compound	space group	functional	volume [Å³/atom]	experimental value
antifluorite Li2Se	-	MS2	17.7	volume 18.05 Å³/atom (diffraction)
WMoSe3S	P3m1	GFN1-xTB (tight binding)	18.7	-
ordered In4Se0.5S2.5	P2/m	LDA	24.3	-
SbPO4	P2_1/m	PBEsol	13.6	-
zinc-blende AlP	F-43m	GFN1-xTB (tight binding)	21.5	-
Ta3HfMn2Sb2	Pm	SevenNet-l3i5 (machine-learned potential)	18.0	-
monoclinic AlGaO3	C2/m	PET-MAD-S 1.6+D3(BJ) (machine-learned potential)	9.3	-
MgZnSi2N4	P2_1	PBE	10.7	-
Pt	Fm-3m	PBE	15.6	volume 15.09 Å³/atom (diffraction)
Ge2Hf3SiN8	Pm	PET-OMAD-S (machine-learned potential)	14.0	-
Ca3MgO4	Pm-3m	rigid-ion Morse (force field)	12.9	-
In	R-3m	r2SCAN	26.6	In (I4/mmm): volume 25.49 Å³/atom (diffraction)
Hf4ZrSc3Si4Ge4	Cm	SevenNet-l3i5 (machine-learned potential)	18.3	-
Ag3Au2Bi	R32	PET-OMat-S (machine-learned potential)	20.0	-
InGaAl2N4	Pm	PBEsol	11.8	-
HfCoNiSi2	C2/m	r2SCAN	13.2	-
VPt3	Pm-3m	r2SCAN	14.8	volume 14.59 Å³/atom (diffraction)
Sb2Se3	Pnma	PBE+D3(BJ)	26.4	volume 27.09 Å³/atom (diffraction)
Sr2CuO3	Immm	PBEsol	14.2	volume 14.54 Å³/atom (diffraction)
HgInGaTe4	I-4	r2SCAN	34.1	-
SrPb2Al3Ge3H3	R3	r2SCAN	19.6	-
In2GaN3	Cmc2_1	PET-OMAD-S (machine-learned potential)	14.0	-
ordered AlP0.125As0.875	Cm	revPBE	23.6	-
ScGaO3	R3c	MACE-MPA-0 (machine-learned potential)	11.0	-